Computed values

| Formula | Symmetry | System | Method | Remark | Result | experiment |
|---|---|---|---|---|---|---|
| Ni2Pd2Si | Cmmm | 1:1 superlattice | RPA@r2SCAN | - | energy of formation -0.2 eV/atom | - |
| Ga2SeS | P63mc | - | GLLB-SC | doubtful | mean electron mass 0.50 m_e | - |
| TaMo2 | Fd-3m | - | r²SCAN | - | energy of formation 0.0 eV/atom | - |
| Co4PtNi | P6/mmm | - | PET-OMat-S (machine-learned potential) | - | bulk modulus 192 GPa | - |
| 2H-AgGaO2 | - | - | HSE06 | - | density 7.199 g/cm³; mean distance to the nearest neighbour 2.025 Å; lattice constant a 3.003 Å; lattice constant c 12.38 Å; mean distance from Ga to its 6 nearest neighbours 2.001 Å | - |
| cubic perovskite YAlO3 | - | - | LDA | - | hole mass (harmonic mean over directions) 0.725 m_e | - |
| CaAuBi | P63mc | - | r²SCAN | - | lattice constant a 4.809 Å; lattice constant c 7.869 Å; density 9.400 g/cm³; mean distance to the nearest neighbour 2.961 Å; mean distance from Ca to its 14 nearest neighbours 3.496 Å | - |
| Zr2Nb2AlGa | P4/nmm | 2:2 superlattice | SG4 | - | energy of formation -0.4 eV/atom | - |
| Co4LiGaGe2 | P4/nmm | 2:2 superlattice | optPBE-vdW | - | calculated band gap 0.0 eV | - |
| Zr6MnInBi | P-6 | - | MACE-MPA-0 (machine-learned potential) | - | volume 22 Å³/atom | - |
| MnIr3 | P63/mmc | - | MS2 | not the ground state | calculated band gap 0.0 eV | - |
| CdCN2 | R-3m | - | GGA-PBEsol | - | median energy of the optical transitions 6.619 eV | - |
| Co4Pt2Cu3Ni3 | Pmc21 | 2:2 superlattice | GGA-PBEsol | - | volume 12 Å³/atom | - |
| PtAuAl | Cmmm | 1 + 1 superlattice | optPBE-vdW | - | bulk modulus 141 GPa | - |
| Zn2SnGeAs4 | I-4 | 1 + 1 superlattice | GW (G0W0 from HSE06) | doubtful: a label or description may not fit the structure that was computed | calculated band gap 1.0 eV | - |
| Ti2Ru3Bi2 | R3m | - | MVS | - | hole mass (harmonic mean over directions) 0.488 m_e | - |
| MnMoIr6 | P-3m1 | 2:2 superlattice | r²SCAN | - | density of states within about 0.4 eV of the Fermi level 0.749 states/eV per atom; spin polarisation near the Fermi level 40.85 %; largest spin moment on one atom 3.563 μB | - |
| NdReGe | P4/nmm | - | r²SCAN | - | calculated band gap 0.0 eV | - |
| MoWCoNi | P4/nmm | 1:1 superlattice | SevenNet-l3i5 (machine-learned potential) | - | shear modulus (Hill average) 49.43 GPa; Young's modulus (Hill average) 139.8 GPa; Poisson's ratio (Hill average) 0.414 | - |
| AgAsS | Pnma | - | HSE06 | - | calculated band gap 0.6 eV | - |
| Mo | P6/mmm | - | EAM (force field) | doubtful: it relaxed to a cell whose proportions differ from the given one's by over 8% | volume 17 Å³/atom | Mo (Im-3m): volume 15.58 Å³/atom (diffraction) |
| Pd3Cd | P63/mmc | - | r²SCAN | - | lattice constant a 5.634 Å; lattice constant c 4.630 Å; density 11.26 g/cm³; mean distance to the nearest neighbour 2.802 Å; mean distance from Pd to its 12 nearest neighbours 2.822 Å | - |
| Ga2Bi2SeS | Cm | 1:1 superlattice | r2SCAN+D3(BJ) | - | mean electron mass 0.27 m_e | - |
| Ta2NiRh | Pmm2 | 3:3 superlattice | r2SCAN+rVV10 | - | calculated band gap 0.0 eV | - |